First-principles data

Q: What does LAK give for In$_2$AlSb$_3$ (space group P3m1) (under uniaxial strain of +2% in the [11$\bar{2}$0] direction)?
A: The energy relative to the unstrained cell is 2.875 meV/atom and the uniaxial stress, positive in tension is 1.323 GPa.

Q: What does PBE0 give for fluorite-type magnesium fluoride (at a pressure of 8 GPa)?
A: The calculated band gap is 9.92 eV.
In experiments on MgF2 (P42/mnm) at ambient pressure, the band gap is 12.2 eV.

Q: What does GGA-PBEsol give for Na$_3$Cu$_3$P$_2$ (space group Pmmm)?
A: The density is 3.060 g/cm³, the mean distance to the nearest neighbour is 2.444 Å, the lattice constant a is 4.494 Å, the lattice constant b is 4.825 Å, the lattice constant c is 8.048 Å and the mean distance from the Cu site to its first shell of neighbours is 2.579 Å.

Q: What does GGA-PBE give for BaCu$_2$SnSe$_4$ (CBTSe) (space group Ama2) (under biaxial strain of -3% in the (001) plane, other dimensions fixed)?
A: The calculated smallest direct gap is 0.482 eV.
In the lab, unstrained BaCu2SnSe4 (Ama2) shows a band gap of 1.72 eV (powder).

Task: estimate the GGA-PBE result for a two-dimensional structure of Bi$_3$Se$_4$.
Answer: work function 4.52 eV

Q: What does RPBE give for GeS (germanium monosulfide) (space group R3m)?
A: The calculated band gap is 0.28 eV.
Measurements on GeS (Pnma) find a band gap of 1.8 eV (300 K).

Task: estimate the MACE-MPA-0 (machine-learned potential) result for RbLiNb$_2$O$_6$ (space group R3).
Answer: volume 17.0 Å³ per atom

Q: What does r²SCAN give for AlSn (space group R-3m) (remark: doubtful: it includes the strain energy of another functional's geometry)?
A: The energy relative to the C2/m structure is 113.1 meV/atom.